Computed values

At the r²SCANh level, BaCd2P2 [C2/m] shows a theoretical band gap of 1.70 eV. Experimentally, BaCd2P2 (P-3m1) has a band gap of 1.51 eV (extrapolated with Varshni's formula, for 0 K, by photoluminescence).